Simulation summary

compound; space group; observed; theory; remark; result
CsClO4; Pnma; -; DFT (r2SCAN); -; "nearest neighbours (Cl–O) 1.44 Å; nearest neighbours (Cs–O) 3.17 Å"
TcSm6O12; R-3, #148; -; DFT (r2SCAN); 4f levels left out; "energy above hull 6 meV/atom; density 7.21 g/cm³; net moment without 4f moments 1 μB per formula unit"
K2MoCl2F4; C2/m; -; r2SCAN+U; -; "electron density of states mass 11 m_e; effective density of conduction states at 300 K 8.7e+20 per cm³; distance to the next conduction band of its spin 2.14 eV; distance to the conduction bottom of the other spin 1.06 eV; hole mass 9.7 m_e; hole density of states mass 8.0 m_e"
CrAlGa2S6; C2/c, #15; -; r2SCAN shifted to the HSE06 gap; -; "refractive index at long wavelengths 2.60; electronic permittivity 6.75; refractive index at 589 nm 2.80; birefringence at long wavelengths 0.064; birefringence at 589 nm 0.069; onset of direct absorption at 1 per μm 2.55 eV"
γ-bismuth triborate; -; -; DFT (r2SCAN); -; formation energy -2.30 eV/atom
AuAgBaSe2; Cmme, #67; -; r2SCAN+rVV10; -; "electron density of states mass 1.0 m_e; effective density of conduction states at 300 K 2.7e+19 per cm³; distance to the next conduction band 0.08 eV; hole mass 0.36 m_e; hole density of states mass 0.47 m_e; effective density of valence states at 300 K 8.1e+18 per cm³"
TaFe4Ga; F-43m; -; DFT (r2SCAN); -; bulk modulus 159 GPa
Ba2SrTeO6; C2/m; -; DFT (r2SCAN); -; electron effective mass 0.50 m_e
AlTcSi; P4/nmm, #129; -; DFT (r2SCAN); -; r2SCAN gap without the coupling 0.74 eV
Sc3ZrO6; P21/m; -; DFT (r2SCAN); -; "absorption of a small sphere in water (400 to 700 nm) 11 μm²/μm³; absorption of a small sphere in water (700 to 1350 nm) 12 μm²/μm³"
In5La6Sr; Immm, #71; -; DFT (r2SCAN); -; "mean Bader basin volume (Sr) 22.6 Å³; mean Bader basin volume (La) 28.0 Å³; mean Bader basin volume (In) 39.5 Å³"
AgCoLa2N; P4/mmm, #123; -; DFT (r2SCAN); -; resistivity times mean free path along worst axis 25.0 ×10⁻¹⁶ Ω m²
CoAl2Cl8 (cobalt(II) tetrachloroaluminate); C2/c, #15; -; r2SCAN+U+rVV10; -; "nearest neighbours (Al–Cl) 2.09 Å; nearest neighbours (Co–Cl) 2.45 Å"
NpFeKN3; P-1, #2; -; DFT (r2SCAN); -; "hole mass (at 15° from [1−11]) 13 m_e; hole mass (at 33° from a) 20 m_e"
CaDyCuSe3; Cmcm; -; DFT (r2SCAN); -; distance to the next valence band 0.00 eV
SrAu8Bi3; R3m; -; DFT (r2SCAN); -; "colour CIELAB (L*) 81; colour CIELAB (a*) 3; colour CIELAB (b*) 0.00; colour CIELAB (C*) 3"
Rb2BeTiSe4; Fddd; -; r2SCAN+rVV10; -; "field gradient Vzz (Se) 9.45 ×10²¹ V/m²; field gradient's asymmetry (Se) 0.03"
Fe3YBa2O8; P4/mmm, #123; Néel temperature = 660 K; DFT (r2SCAN); -; "Neel temperature 715 K; mean field temperature 1030 K; Curie Weiss temperature -1050 K; magnon bandwidth 124 meV; fastest magnon speed 41 km/s; slowest magnon speed 31 km/s"
HfAuN; I4/mmm, #139; -; hybrid DFT (HSE06); -; calculated band gap 0.00 eV
BeSnN2; I-42d; -; DFT (r2SCAN); -; "electrons per atom (filled shells, Sn 5s) 1.0; band centre from the valence band top (filled shells, Sn 5s) -7.56 eV; electrons per atom (filled shells, Sn 5p) 1.2; band centre from the valence band top (filled shells, Sn 5p) -3.28 eV; electrons per atom (filled shells, N 2p) 4.2; band centre from the valence band top (filled shells, N 2p) -2.71 eV"
Ga4Mg4Sr3; Immm, #71; -; DFT (r2SCAN); -; bulk modulus 39 GPa
PdRaF4; Cmc21, #36; -; DFT (r2SCAN); -; magnetic moment 0.00 μB/atom
Zr2PuNa2Te6; C2/m, #12; -; r2SCAN+rVV10; -; formation energy -1.17 eV/atom
WRuB; C2/m; -; DFT (r2SCAN); -; "mean Bader basin volume (W) 13.2 Å³; mean Bader basin volume (Ru) 14.4 Å³; mean Bader basin volume (B) 7.0 Å³"